Computed values

r2SCAN run on L12 LaSn3 (Pm-3m) finished: bulk modulus B = 59 GPa [experimental value: bulk modulus = 51.5 GPa (295 K, from elastic constants of the neutron phonon dispersion)]
PBE run on FeN₂ (Pnnm, No. 58) finished: bulk modulus B = 271 GPa [experimental value: bulk modulus = 344 GPa (powder X-ray diffraction in a diamond anvil cell)]
r2SCAN+rVV10 run on ZnPdF₆ (R-3, No. 148) finished: bulk modulus B = 52 GPa
r2SCAN+rVV10 run on KHI₂ (I4/mcm, No. 140) finished: bulk modulus B = 13 GPa
r2SCAN run on Ta₂CrB₂ (P4/mbm, No. 127) finished: bulk modulus B = 296 GPa
r2SCAN+rVV10 run on LiAu₃S₂ (Pccm, No. 49) finished: bulk modulus B = 51 GPa
r2SCAN run on Lu₄P₂S₃ (Cm, No. 8) finished: bulk modulus B = 69 GPa
r2SCAN+U run on Cu₄VSCl₆ (F-43m, No. 216) finished: bulk modulus B = 48 GPa
r2SCAN run on ZrMoB₂ (Pmc2₁, No. 26) finished: bulk modulus B = 236 GPa
PBE run on HoCr₂B₆ (Immm, No. 71) finished: bulk modulus B = 237 GPa
r2SCAN+rVV10 run on CsAgS3 (C2/c) finished: bulk modulus B = 22 GPa
r2SCAN run on LaCuBi₂ (P4/nmm, No. 129) finished: bulk modulus B = 62 GPa
r2SCAN+rVV10 run on TlAgS (Pnma) finished: bulk modulus B = 49 GPa
r2SCAN run on LuNpN₂ (P4/nmm, No. 129) finished: bulk modulus B = 175 GPa
r2SCAN+rVV10 run on LaHgCd (P6₃/mmc, No. 194) finished: bulk modulus B = 56 GPa
r2SCAN run on LiPuO₃ (P6₃/mmc, No. 194) finished: bulk modulus B = 180 GPa
r2SCAN+rVV10 run on RbBeP (C2/m, No. 12) finished: bulk modulus B = 31 GPa
r2SCAN run on Lu₂CoGa₈ (P4/mmm, No. 123) finished: bulk modulus B = 90 GPa
r2SCAN run on CsNaV₂O₆ (P-1, No. 2) finished: bulk modulus B = 26 GPa
r2SCAN run on YPt₂In (R-3m, No. 166), non-spin-polarized finished: bulk modulus B = 101 GPa
r2SCAN run on cubic KNbO₃ finished: bulk modulus B = 195 GPa [experimental value: KNbO3 (Amm2): bulk modulus = 142 GPa (high-pressure X-ray diffraction)]
r2SCAN+rVV10 run on ThBr2F2 (Cmcm) finished: bulk modulus B = 37 GPa
r2SCAN run on EuRhAs (I41md) finished: bulk modulus B = 96 GPa
r2SCAN+rVV10 run on PbAu₂O₄ (I4₁/a, No. 88) finished: bulk modulus B = 116 GPa